Formula & Space group & Case & Method & Remark & Result & lab value \\
\hline
NaZnCl3 & R-3 & - & HISS & - & lowest optical phonon at the zone centre (negative if imaginary) 67.69 cm⁻¹ & - \\
half-Heusler YNiSb & - & - & DFT (PBEsol) & - & lattice constant a 6.271 Å; density 7.256 g/cm³; mean distance to the nearest neighbour 2.715 Å; shortest distance from Y to its first shell of neighbours 2.715 Å; longest distance from Y to its first shell of neighbours 2.715 Å & a = 6.312 Å (diffraction) \\
HfAgGa & P$\bar{6}$m2 & at the lattice parameters of HfAgSi & rSCAN & - & calculated band gap 0.00 eV & - \\
SrAgTeCl & P4/nmm & - & DFT (r2SCAN) & - & lattice constant a 4.645 Å; lattice constant c 10.00 Å; density 5.516 g/cm³; mean distance to the nearest neighbour 2.932 Å & - \\
TaAlSi & Fdd2 & - & PET-OMAD-S (machine-learned potential) & - & bulk modulus 159 GPa & - \\
V$_3$FeO$_6$ & R3 & - & DFT (r2SCAN) & doubtful: the result may have an error that comes from the set-up or the analysis & highest zone-centre vibration of the computed cell 546.5 cm⁻¹ & - \\
tetragonal BaWO$_4$ & - & pressure: 4.5 GPa & HSE03+SOC & - & calculated smallest direct gap 6.085 eV & - \\
Al2Ga2SbAs3 & Pmm2 & +1.5% biaxial strain in the (001) plane, other dimensions held & DFT (PBEsol) & - & lowest optical phonon at the zone centre (negative if imaginary) 55.29 cm⁻¹ & - \\
W$_2$PtAg & Amm2 & - & DFT (r2SCAN) & - & lattice constant a 4.556 Å; lattice constant b 5.682 Å; lattice constant c 9.759 Å; density 17.63 g/cm³; mean distance to the nearest neighbour 2.752 Å & - \\
Nb2SnS2Se4 & P3m1 & - & DFT (LDA) & - & density of states within about 0.2 eV of the Fermi level 0.508 states/eV per atom & - \\
FeAl & Imma & - & hybrid DFT (HSE06) & doubtful: it relaxed to a cell whose proportions differ from the given one's by over 8% & density of states within about 0.2 eV of the Fermi level 0.300 states/eV per atom; spin polarisation near the Fermi level -46.97 %; largest spin moment on one atom 2.848 μB & FeAl (Pm-3m): ordered moment 0 μB (for Fe) \\
SrAlGa$_4$ & P6/mmm & - & DFT (r2SCAN) & - & density 5.324 g/cm³; mean distance to the nearest neighbour 2.774 Å; lattice constant a 4.482 Å; lattice constant c 7.056 Å; mean distance from the Al site to its 12 nearest neighbours 2.940 Å & - \\